DFT results

DFT (LDA) predicts that YSc2N3 (P4/mmm) (+1.5% biaxial strain in the (100) plane, other dimensions held) has an energy relative to the unstrained cell of 7.835 meV/atom and a mean in-plane stress, positive in tension of 7.166 GPa.
DFT-PBEsol predicts that HfTi3N4 (P4/mmm) has a formation energy of -1.9 eV per atom.
WC gives CeMg2Si2-type BaPd2As2 (remark: doubtful: it includes the strain energy of another functional's geometry) a formation energy of -0.8 eV per atom.
DFT-r2SCAN predicts that Ni2InSb (P21) (remark: doubtful: it includes the strain energy of another functional's geometry) has a formation energy of 0.0 eV per atom.
rVV10 predicts that Cd2FeClBr5 (P3m1) (-2.25% biaxial strain in the (0001) plane) has a computed band gap of 0.0 eV.
DFT-PBEsol gives Ge4WSiO8 (P2/m) a formation energy of -1.6 eV per atom.
Stillinger-Weber (force field) predicts that ordered ZnS0.5Se0.5 (P3m1) (at 2 GPa) has a volume of 21 Å³ per atom.
r²SCAN+rVV10 gives cubic SrRuO3 (Pm-3m) (at 5 GPa) (remark: doubtful: the run may have ended in a false, metastable or unconverged electronic or spin state) a density of states at the Fermi level of 1.149 states/eV per atom and a largest spin moment on one atom of 0.000 μB. Measurements on SrRuO3 (Pnma) at ambient pressure find an ordered moment of 1.4 μB (for Ru, neutron powder diffraction).
DFT-PBEsol predicts that MgCdZnO3 (P21) (remark: doubtful: it relaxed to a cell whose proportions differ from the given one's by over 8%) has a hole mass (harmonic mean over directions) of 0.665 m_e, a shear modulus (Hill average) of 30.09 GPa, a Young's modulus (Hill average) of 83.13 GPa, a Poisson's ratio (Hill average) of 0.382 and a longitudinal speed of sound in a polycrystal of 5.449 km/s.
r²SCAN0 gives FeVO4-II (+2.25% shear strain between [001] and [010]) (remark: not the ground state) a magnetic moment of 0.8 μB per atom.
DFT-PBE predicts that ordered Hf0.5Zr0.5N (P4/mmm) has a volume of 12 Å³ per atom.
WC gives a freestanding sheet of ordered Ge0.5Sn0.5Te2 (remark: doubtful) a density of states within about 0.2 eV of the Fermi level of 0.570 states/eV per atom.
DFT-PBEsol predicts that Pb3Zr2Se7 (I4/mmm) (remark: doubtful) has a lattice constant c of 24.58 Å.
MEAM (force field) predicts that Fe3CoNi (Fmm2) has a volume of 11 Å³ per atom.
DFT-PBEsol predicts that Lu2Sc2InGa2N7 (Imm2) has an electron effective mass of 0.33 electron masses.
DFT-PBEsol predicts that AgLuO2 (R-3m) has an electron effective mass of 0.23 electron masses.
SevenNet-0 (machine-learned potential) predicts that VWSi4 (C2/m) (+1% uniaxial strain along [010]) has an energy relative to the unstrained cell of 0.675 meV/atom and a uniaxial stress, positive in tension of 1.617 GPa.
DFT (LDA) gives ordered GaP0.4As0.4Sb0.2 (I-4m2) a transverse speed of sound in a polycrystal of 2.977 km/s and an elastic Debye temperature of 350.6 K.
DFT (LDA) predicts that VTiO3 (Pm-3m) (at 4 GPa) has a magnetic moment of 0.6 μB per atom.
PBE+D3(BJ) gives ordered Mg0.5Zn0.5Cl2 (C2/m) (+3.6% biaxial strain in the (100) plane, other dimensions held) an energy relative to the unstrained cell of 14.52 meV/atom and a mean in-plane stress, positive in tension of 2.992 GPa.
r²SCAN+rVV10 predicts that ordered GeSe0.5Te0.5 (P21/m) (+3.6% shear strain between [010] and [100]) has an energy relative to the unstrained cell of 5.371 meV/atom and a shear stress of 1.841 GPa.
LAK predicts that Ir2PtNiSi4 (Pm) (+2.4% uniaxial strain along [100], other dimensions held) has a density of states within about 0.2 eV of the Fermi level of 0.253 states/eV per atom, an energy relative to the unstrained cell of 9.099 meV/atom and a uniaxial stress, positive in tension of 8.108 GPa.
HSE06+D3(BJ)-ATM predicts that orthorhombic tridymite (SiO2) (C2221) (+3% uniaxial strain along [010]) has a computed band gap of 7.3 eV. When unstrained SiO2 (phase not stated) is measured, the band gap is 9.0 eV (indirect).
DFT-PBE predicts that ordered AlP0.2As0.4Sb0.4 (Cm) (+2.4% uniaxial strain along [001]) has a longest distance from Sb to its first shell of neighbours of 2.718 Å and a mean transverse strain of -0.455 %.
PET-OMat-S (machine-learned potential) predicts that CrW2CN2 (Amm2) has a lowest optical phonon at the zone centre (negative if imaginary) of 106.0 cm⁻¹.
DFT-PBE predicts that Rb5Ag3 (P3m1) has a density of states within about 0.2 eV of the Fermi level of 0.551 states/eV per atom.
PW91 predicts that Li2TaSbO6 (P4/m) (remark: doubtful: it includes the strain energy of another functional's geometry) has a formation energy of -2.1 eV per atom.
HSE06@PBE gives ordered ZrGe0.5Si0.5O4 (I-4) a computed band gap of 6.2 eV.
DFT-r2SCAN gives KBiHf2O6 (Amm2) (at 10 GPa) a hole mass (harmonic mean over directions) of 1.672 m_e.
DFT-PBE predicts that a freestanding sheet of HfSeTe has a mean in-plane Young's modulus of the sheet of 54.59 N/m.
DFT-PBE predicts that ordered Hg0.5Mg0.5S (P3m1) has a volume of 25 Å³ per atom.
DFT-r2SCAN gives ordered Hf0.25Zr0.75Se2 (Cmmm) a volume of 24 Å³ per atom.